Within PET-OMAD-S (machine-learned potential), Pd5B [No. 139] is found to have a volume of 13.7 Å³ per atom.
LuIn3 [No. 221] was studied in CHGNet 0.3.0 (machine-learned potential) (remark: without LO-TO splitting), where its top optical phonon equals 60 cm⁻¹.
PbNdZnTaO6 [No. 216] (at 5 GPa) was studied in LAK, where its net moment equals 0.32 μB per atom.
Within PBEsol, Ta3Al [No. 223] is found to have a density of states within about 0.2 eV of the Fermi level of 1.414 states/eV per atom.
Within PBEsol, PbSnTi2O6 [No. 123] is found to have a lowest optical phonon at the zone centre (negative if imaginary) of -172.1 cm⁻¹.
Within B3LYP, ZnSc2O4 spinel (under biaxial strain of +2% in the (001) plane) is found to have a calculated band gap of 5.12 eV.
Within MACE-MPA-0 (machine-learned potential), In2Al2P3As [Pm] is found to have an elastic Debye temperature of 337.7 K.
Within r2SCAN+rVV10, PtAu [No. 123] (under biaxial strain of +1% in the (110) plane) is found to have a volume of 16.3 Å³ per atom.
Cd2SnGeO6 [No. 146] (at 4 GPa) was studied in PBEsol, where its lattice constant a equals 5.287 Å, its lattice constant c equals 14.66 Å, its density equals 7.188 g/cm³, its mean distance to the nearest neighbour equals 1.981 Å and its mean distance from the Cd site to its 6 nearest neighbours equals 2.309 Å.
Within LDA, SnSiGe2 [No. 160] (under biaxial strain of -0.8% in the (0001) plane) is found to have a strain normal to the (0001) plane of 0.368 %.
copper indium disulfide [No. 160] was studied in PET-MAD-S 1.6 (machine-learned potential), where its energy relative to the I-42d structure equals 78.23 meV/atom.
Within PBE+D3(BJ), hafnium(IV) chloride [No. 13] (under biaxial strain of -1.5% in the (001) plane) is found to have an energy relative to the unstrained cell of 1.277 meV/atom and a mean in-plane stress, positive in tension of -0.356 GPa.
Within optB88-vdW, GeSb2S4 [No. 119] is found to have a volume of 24.4 Å³ per atom.
Ga2NP [P3m1] (at 1.5 GPa) was studied in PET-OMat-S (machine-learned potential), where its volume equals 15.9 Å³ per atom.
Within PBEsol, TaNbCN [No. 123] (remark: doubtful: it includes the strain energy of another functional's geometry) is found to have an energy of formation of -0.89 eV per atom.
ScLu2AlO6 [R3] was studied in PBE, where its density equals 7.391 g/cm³, its mean distance to the nearest neighbour equals 2.012 Å, its lattice constant a equals 5.371 Å, its lattice constant c equals 13.97 Å and its mean distance from the Lu site to its 6 nearest neighbours equals 2.240 Å.
Within PBE, BaPbTi2O6 [No. 107] (under biaxial strain of +1% in the (110) plane) is found to have a lowest optical phonon at the zone centre (negative if imaginary) of 82.69 cm⁻¹, a mean electronic relative permittivity of 5.657 and a long-wavelength refractive index (mean over directions) of 2.378.
Within GW (G₀W₀@PBEsol), CdZnSSe [Pmm2] is found to have a calculated smallest direct gap of 1.555 eV. Measurements on Cd0.5Zn0.5S0.5Se0.5 (wurtzite, P63mc) find a band gap of 2.45 eV (film, 300 K, optical transmission).
Within PBE+U, Gd5Al2Sb6 [No. 55] is found to have a net moment of 2.88 μB per atom.
SrCdBiF [No. 129] (fixed SrCdSbF cell) was studied in LDA, where its calculated band gap equals 0.69 eV.
Within WC, HfZr4Ti3Si8 [No. 6] (under biaxial strain of +1.5% in the (001) plane) is found to have a density of states within about 0.4 eV of the Fermi level of 0.382 states/eV per atom.
La2FeAlO6 [No. 123] was studied in PBE (remark: doubtful), where its largest spin moment on one atom equals 2.116 μB.
Within HSE06@PBE, cadmium gallium sulfide [No. 227] (+2.4% strain along [001], no Poisson relaxation) is found to have a calculated smallest direct gap of 2.329 eV. Measurements on unstrained CdGa2S4 (thiogallate, I-4) find a smallest direct gap of 3.25 eV (300 K, forbidden transition, optical).
Within SevenNet-0 (machine-learned potential), Ga4AlAs5 [No. 44] (+0.75% strain applied along the [010] axis) is found to have an energy relative to the unstrained cell of 0.326 meV/atom and a uniaxial stress, positive in tension of 0.574 GPa.